Simulation summary

| Formula | Symmetry | System | Functional | Remark | Result | expt. |
|---|---|---|---|---|---|---|
| cubic magnesium oxide | Fm-3m | +3% shear strain between [110] and [001] | PBE0@PBE | - | calculated smallest direct gap 7.031 eV | unstrained MgO (Fm-3m): band gap 7.8 eV |
| LiTlO2 | I41/amd | on the lattice of LiScO2 | GGA-PBEsol | - | average DOS within approximately ±0.2 eV of the Fermi level 0.058 states/eV per atom | - |
| tetragonal TiWAl2 | P4/mmm | on the lattice of TiCuAl2 | GGA-PBEsol | - | out-of-plane (c-axis) ρλ product 8.364 10⁻¹⁶ Ω m² | - |
| chalcopyrite Ga0.5Al0.5P | - | - | GGA-PBEsol | - | single-crystal elastic constant C13 63.39 GPa; single-crystal elastic constant C33 131.0 GPa; single-crystal elastic constant C44 63.21 GPa; ν (Hill average) 0.260; hardness (Vickers, empirical estimate) 7.415 GPa; polycrystalline P-wave velocity 6.830 km s⁻¹ | - |
| cubic zinc telluride | - | +1% biaxial strain in the (001) plane | GGA-PBEsol | doubtful | perpendicular strain ε⊥ along the (001) normal -1.172 % | - |
| zinc-blende aluminum arsenide | F-43m | -1.6% uniaxial strain along [001] | PET-OMAD-S (machine-learned potential) | - | lowest zone-centre optic mode frequency (negative when imaginary) 350.7 1/cm; average lattice thermal conductivity at 300 K 64.16 W/m·K; phonon thermal conductivity κph in the plane normal to c at 300 K 64.71 W/m·K; lattice contribution to the c-axis thermal conductivity at 300 K 63.06 W/m·K; direction-averaged lattice contribution to the thermal conductivity at 300 K with every element isotopically pure 64.16 W/m·K | unstrained AlAs (F-43m): thermal conductivity 0.8 W/(cm K) (300 K); unstrained AlAs (zincblende, F-43m): thermal conductivity 91 W/(m K) (298 K) |
| tetragonal AlBAs2 | P-4m2 | +1% uniaxial strain along [100] | GGA-PBEsol | - | GH 61.52 GPa; Young's modulus E in the Hill approximation 151.4 GPa; strain energy Es 0.888 meV/atom; axial stress under uniaxial loading (tensile positive) 1.597 GPa; ν (Hill average) 0.230 | - |
| rock-salt sodium chloride | Fm-3m | - | revPBE | - | CBM effective mass 0.41 m_0 | - |
| B1 lead selenide | - | - | LDA | - | GH 31.63 GPa; Young's modulus E in the Hill approximation 80.46 GPa; single-crystal elastic constant C11 149.4 GPa; single-crystal elastic constant C12 13.50 GPa; single-crystal elastic constant C44 17.88 GPa; highest Gamma-point phonon wavenumber of the calculated cell 98.08 1/cm | shear modulus 25.3 GPa (300 K, from measured sound speeds, ultrasonic pulse-echo), Young's modulus 64.8 GPa, C11 124 GPa (cubic), C12 19.3 GPa (rock salt, 298 K), C44 15.9 GPa (300 K) |
| zinc-blende boron phosphide | F-43m | - | PBE0 | - | calculated smallest direct gap 5.069 eV | BP (F-43m): smallest direct gap 4.25 eV (film, photo- and electroreflectance) |
| rhombohedral potassium lanthanum sulfide | R-3m | - | LDA | - | calculated VBM–CBM gap 2.45 eV | KLaS2 (R-3m): optical gap 3.82 eV (at room temperature, from the photoluminescence excitation spectrum, on a lightly Eu-doped single crystal) |
| cubic ordered RbI0.25Br0.75 | Pm-3m | - | PET-OMAD-S (machine-learned potential) | - | V/N 42.4 Å³ per atom | - |